DFT results

1. orthorhombic Ag<sub>5</sub>AuIn<sub>2</sub> (space group C222): PET-OMat-S (machine-learned potential) volume 19.0 Å^3/atom
2. LiRuGa<sub>2</sub>, (110) film, about 11 Å thick, with In for the outermost Ga: DFT (PBE) E<sub>vac</sub> − E<sub>F</sub> 4.16 eV
3. hcp indium, Nb<sub>In</sub>, 1 in 36: DFT (r2SCAN) DOS within ~0.4 eV of E<sub>F</sub> 0.532 states/eV per atom
4. tetragonal HfTi<sub>2</sub>N<sub>3</sub>(1 1 0) surface (space group I4/mmm), 6.5 Å film: DFT (PBEsol) E<sub>vac</sub> − E<sub>F</sub> 2.63 eV
5. cubic Sc<sub>4</sub>MgZnS<sub>8</sub> (space group F-43m): DFT (PBEsol) (remark: doubtful) mean electronic dielectric constant ε<sub>∞</sub> 7.268
6. PbI2 (space group P63mc): HSE06@PBE calculated direct gap E<sub>g</sub>,dir 2.799 eV; vs expt.: band gap = 2.56 eV (4-layer polytype, 4.2 K)
7. φ-AgIn<sub>2</sub> (space group I4/mcm): PET-MAD-S 1.6 (machine-learned potential) ΔH<sub>f</sub> -0.04 eV atom⁻¹
8. rhombohedral Zn<sub>2</sub>SSe (space group R3m), V<sub>Se</sub><sup>0</sup>, 28-atom cell: PBE0@PBE calculated widest gap in the density of states around E<sub>F</sub> 3.737 eV, calculated energy separation between the highest filled and lowest empty states 3.737 eV
9. rhombohedral Cd<sub>5</sub>S<sub>4</sub>Se(11-20) surface (space group R3m), 8.5 Å film: DFT (PBE) surface energy per unit area 0.31 J/m²
10. orthorhombic SnGeO<sub>4</sub> (space group Cmmm), vanadium substitutional on tin, 1 in 4: DFT (LDA) total magnetic moment per cell 1 μB, highest spin moment of any atom 1.072 μB
11. cubic RuRh<sub>3</sub> (space group Pm-3m): DFT (r2SCAN) compression modulus 297 GPa
12. Cd2Zn6S6TeSe (space group Pm): DFT (PBEsol) ΔH<sub>f</sub> -0.65 eV atom⁻¹